crystal, symmetry, case, method, remark, result, lab value
BePr3PSe4, P-43m, at 2 GPa, r2SCAN+D4, -, total magnetic moment per atom 0.66 μ_B/atom, -
ordered Sn0.2Si0.3Ge0.5, Imm2, +2% isotropic strain within the (001) plane, PBE, -, cell length a 4.207 Å; unit cell dimension b 21.10 Å; lattice parameter c 5.731 Å; crystallographic density Dx 4.471 g/cm^3; avg. NN distance rNN 2.484 Å; minimum first-shell distance around Ge 2.436 Å, -
TiSiO4, Cmmm, -1.5% biaxial strain in the (010) plane, HSE03, -, calculated smallest direct gap 2.399 eV, -
ordered In0.5Al0.5N, P3m1, -, PBEsol, -, average volume per atom 12.9 Å3/atom, -
Ga2NP, P-6m2, -, LDA, doubtful, N(E) within ~0.2 eV of EF 0.097 states/eV per atom, -
ordered Hf0.5Zr0.5O2, I-4m2, -, PBE, -, ΔEf -3.51 eV/atom, -
ordered SrHf0.5Ti0.5O3, P4/mmm, at 9 GPa, PBEsol, -, average volume per atom 12.2 Å3/atom, -
löllingite (FeAs2), -, -, PET-MAD-S 1.6 (machine-learned potential), -, bulk modulus 137 GPa, -
TiO2, P42/nmc, in the HfO2 lattice, GW (G0W0@PBE), -, calculated Eg 2.91 eV, "unstrained TiO2 (anatase, I41/amd): band gap = 3.2 eV"
Ca3Ga2O5Cl2, I4/mmm, +1% uniaxial strain along [110], SevenNet-0+D3(BJ) (machine-learned potential), -, average volume per atom 14.1 Å3/atom, -
TiNbN2, P-6m2, -, optB88-vdW, -, N(E) within ~0.2 eV of EF 0.474 states/eV per atom; Fermi-surface average of vF 3.518 10⁵ m/s, -
CSi3, Cmcm, -, PBEsol, -, "speed of sound (shear waves, polycrystal) 4.546 km s⁻¹; Debye temperature (elastic) 617.4 K", -
Sb2Se2Te, R-3m, -1% biaxial strain in the (0001) plane, r2SCAN+rVV10, -, average volume per atom 28.7 Å3/atom, unstrained Sb2Se2Te (R3m): volume = 28.79 Å³/atom (diffraction)
La2ScAlO6, I4/m, +1% isotropic strain within the (100) plane, PBEsol, -, average volume per atom 12.0 Å3/atom, -
Cr3Ni9O16, P-4m2, -, r2SCAN, -, total magnetic moment per atom 0.24 μ_B/atom, -
t-ZrO2, -, at 6 GPa, GW (G0W0@PBE), -, calculated smallest direct gap 5.646 eV, "ZrO2 (tetragonal, P42/nmc): smallest direct gap = 5.87 eV (film, nanostructure, 5 nm layers in Al2O3 nanolaminate, Al2O3 absorption subtracted, optical transmission and reflection)"
ordered Mg0.25Cd0.25Zn0.5O, P3m1, -, mBJ, -, hole effective mass (harmonic mean over directions) 1.289 mₑ, -
KCdF3, Pm-3m, in the KZnF3 lattice, HSE06@PBE, -, calculated smallest direct gap 8.361 eV, -
Zr2AgNi, P4/mmm, -, PET-OMat-S (machine-learned potential), without LO-TO splitting, top zone-centre optical mode 171 cm^-1, -
HfSnSi4Ge6, C222, -, SevenNet-l3i5 (machine-learned potential), -, lowest zone-centre optic mode frequency (negative when imaginary) 50.89 cm^-1, -
LaLuO2S, P3m1, -0.75% isotropic strain within the (0001) plane, PBE, -, cell length a 3.935 Å; crystallographic density Dx 5.752 g/cm^3; avg. NN distance rNN 2.235 Å; longest O–X distance (X = first-shell neighbor) 2.346 Å; (0001) out-of-plane strain 0.998 %, -
Rb2PtS2, Immm, +3% biaxial strain in the (001) plane, WC, -, calculated Eg 1.03 eV, -
Sr4Fe6SeO16, Fmm2, -, PBE+U, -, average volume per atom 17.5 Å3/atom, -
CdFeZnF6, Cc, -, PBE+U, -, ΔEf -2.55 eV/atom, -